Simulation summary

Crystal	Symmetry	System	Functional	Remark	Result	lab value
Sn2PbSi	I-42d	uniaxially strained by +1% along [110]	r²SCAN	-	lattice parameter a 6.424 Å; unit-cell parameter c 12.57 Å; calculated density 6.053 g/cm3; average nearest-neighbor distance 2.695 Å; shortest Sn–X distance (X in the first shell) 2.625 Å; maximum first-shell bond length around tin 2.914 Å	-
NbRh2Al	P4/mmm	-	GGA-PBEsol	-	mean atomic volume 14 Å3/atom	-
Sb2S2Se	R-3m	-2.25% equibiaxial strain in (0001)	LDA	doubtful: it relaxed to a cell whose proportions differ from the given one's by over 8%	mean atomic volume 23 Å3/atom	-
MgZn5S2Se4	Cm	uniaxially strained by -1.5% along [001]	r²SCAN	without LO-TO splitting	highest optical phonon frequency at Γ 354 cm^-1	-
CdPo	F-43m	-	r²SCAN	without LO-TO splitting	highest optical phonon frequency at Γ 119 cm^-1	-
A15 Fe	Pm-3n	-	MS-B86bl	-	calculated Eg 0.0 eV	Fe (phase not stated): band gap = 0 eV (a metal, no gap)
FePt2Hg	P4/mmm	using the FePt2Zn cell parameters	WC	-	magnetic moment per atom 0.9 Bohr magnetons per atom	-
Zn3AsCl2I	Pm	-	MACE-MPA-0+D3(BJ) (machine-learned potential)	-	compression modulus 30 GPa	-
Zn2Mg2SeTe3	R3m	-	HSE06	-	calculated Eg^dir 2.409 eV; hole eff. mass (directional harmonic avg.) 0.324 m_0; modulus of rigidity (Hill average) 18.68 GPa; Hill Young's modulus EH 49.14 GPa; elastic stiffness c11 74.97 GPa; elastic stiffness c12 31.34 GPa	-
ScTi2N	Cmmm	-	HSE06	without LO-TO splitting	highest optical phonon frequency at Γ 611 cm^-1	-
Rb2HgO2	I4/mmm	-3% equibiaxial strain in (110)	GGA-PBEsol	-	(110) out-of-plane strain 1.999 %	-
Hf5Ag	P4/mmm	-	HSE06	-	elastic stiffness c33 159.5 GPa; elastic stiffness c44 81.15 GPa; isotropic Poisson ratio (VRH) 0.264; polycrystalline longitudinal sound velocity 3.849 km/s; transverse sound velocity vt of the polycrystalline aggregate 2.179 km/s; θD from the mean sound velocity 257.9 K	-
BeZn4Se4Te	Cm	-	HSE06	-	enthalpy of formation -0.8 eV per atom	-
Zr3SnO8	I-42m	-	RPA@r²SCAN	-	enthalpy of formation -3.2 eV per atom	-
Ba2PtCuSb2	P-6m2	-	PET-OMAD-S (machine-learned potential)	-	mean atomic volume 29 Å3/atom	-
MnFe2Si	Fm-3m	uniaxially strained by -0.75% along [001]	MS0	-	mean atomic volume 11 Å3/atom	unstrained MnFe2Si (Fm-3m): volume = 10.92 Å³/atom (diffraction)